Simulation summary

r2SCAN+D3(BJ) predicts that YInO3 in Pnma has a theoretical bandgap energy of 3.5 eV. Experimentally, YInO3 (P63cm) has a band gap of 3.8 eV (powder, diffuse reflectance edge). DFT-PBEsol gives Cs3K2AgSb2 in R-3m (-1.5% biaxial strain in the (0001) plane) a V/N of 39 Å^3/atom. DFT-PBEsol gives MoAl4 in I4/m (remark: without LO-TO splitting) a maximum zone-center phonon frequency (no LO-TO splitting) of 376 cm^-1. DFT-HSE06 gives Co2In3 in P-3m1 a theoretical bandgap energy of 0.0 eV. PET-OMat-S (machine-learned potential) predicts that 4H-ZnS (at 2.5 GPa) has a mean κ_lat (T = 300 K) of 32.52 W/m·K, an in-plane (⊥ c) lattice thermal conductivity at 300 K of 33.72 W/m·K, a phonon thermal conductivity along the c-axis at 300 K of 30.12 W/m·K and a lattice thermal conductivity (κxx + κyy + κzz)/3 at 300 K with one isotope per element of 36.58 W/m·K. Experimentally, ZnS (phase not stated) at ambient pressure has a thermal conductivity of 27 W/(m K) (polycrystal, CVD, multispectral grade). Experimentally, ZnS (sphalerite, F-43m) at ambient pressure has a thermal conductivity of 26.6 W/(m K) (single crystal, 273 K). Experimentally, ZnS (wurtzite, P63mc) at ambient pressure has a thermal conductivity of 27 W/(m K) (in the basal plane). DFT-HSE06 predicts that LaPt2Mg2 in P4/mmm has a min. optical phonon freq. at Γ (imag. as negative) of 60.91 cm^-1. PBEsol+D3(BJ) gives antifluorite Mg2Si a V/N of 21 Å^3/atom. As measured, it has a volume of 21.22 Å³/atom (diffraction). DFT (LDA) predicts that NiPtF6 in R-3 has a V/N of 11 Å^3/atom. Experimentally, it has a volume of 12.00 Å³/atom (diffraction). DFT-r2SCAN gives La2MnFeO6 in R-3 a magnetic moment per atom of 0.7 μ_B/atom. r2SCAN+rVV10 predicts that KZnAs in P4/nmm (remark: doubtful: it includes the strain energy of another functional's geometry) has an E_form of -0.6 eV/atom. DFT-HSE06 predicts that La2Sb in P4/nmm has a V/N of 33 Å^3/atom. Experimentally, La2Sb (I4/mmm) has a volume of 32.32 Å³/atom (diffraction). DFT-PBEsol predicts that Nb3CrMo4 in P4/mmm has a theoretical bandgap energy of 0.0 eV. MACE-MPA-0 (machine-learned potential) predicts that AlCo3Ge2 in P6/mmm has an E_form of -0.3 eV/atom. r2SCAN+SOC gives MgCd2SeSTe in Cm a me* of 0.16 mₑ. SevenNet-0 (machine-learned potential) predicts that Tl2CdZnF6 in P4/mmm (remark: without LO-TO splitting) has a maximum zone-center phonon frequency (no LO-TO splitting) of 446 cm^-1. DFT-PBEsol predicts that BaSI in Immm has a V/N of 38 Å^3/atom. DFT (LDA) gives Rb2NaInF6 in I4/m a V/N of 15 Å^3/atom. r2SCAN+D3(BJ) predicts that wurtzite-derived Mg2PN3 (+1% uniaxial strain along [001]) (remark: without LO-TO splitting) has a maximum zone-center phonon frequency (no LO-TO splitting) of 1013 cm^-1. MACE-MPA-0+D3(BJ) (machine-learned potential) gives CsPbBr3 in R-3c (+1.5% biaxial strain in the (0001) plane) a min. optical phonon freq. at Γ (imag. as negative) of 12.75 cm^-1. MACE-MPA-0 (machine-learned potential) gives LaZn3Al in I4mm a V/N of 20 Å^3/atom. GFN1-xTB (tight binding) predicts that BN in F-43m (+3% shear strain between [110] and [001]) has a theoretical Eg (direct) of 9.249 eV. Experiment gives BN (hexagonal (h-BN), P63/mmc) a smallest direct gap of 6.4 eV (film, 300 K, photocurrent spectroscopy). DFT-PBEsol predicts that Ba3Y4O9 in R3 has a V/N of 17 Å^3/atom. PET-OMat-S (machine-learned potential) predicts that Na2LaBiTe3S in Pm has a bulk elastic modulus of 26 GPa. HSE06+D3 gives ZrS2 in P6_3mc (+3.6% uniaxial strain along [0001], other dimensions held) a mean distance to the closest neighbouring atom of 2.558 Å, a d_min(Zr–first shell) of 2.558 Å and a longest Zr–X distance (X = first-shell neighbor) of 2.558 Å.